When Cd6S5Te (space group R3, rhombohedral) (at p = 4.5 GPa) is calculated with HSE06 hybrid DFT, the mean atomic volume is 25.1 Å³/atom.
We ran AM05 on RuAl2 (space group I4/mmm) and found that its mean atomic volume is 13.6 Å³/atom.
We ran BEEF-vdW on Mg2In2Se3Te2 (space group P-3m1, trigonal) and found that its mean atomic volume is 30.5 Å³/atom.
In experiments on C22H18O2 (P-1) at ambient pressure, the volume is 9.35 Å³/atom (100 K, diffraction). When C22H18O2 (space group P-1, triclinic) (at p = 2 GPa) is calculated with HSE06+D3(BJ) (remark: doubtful: the cell isn't fully relaxed), the mean atomic volume is 8.1 Å³/atom.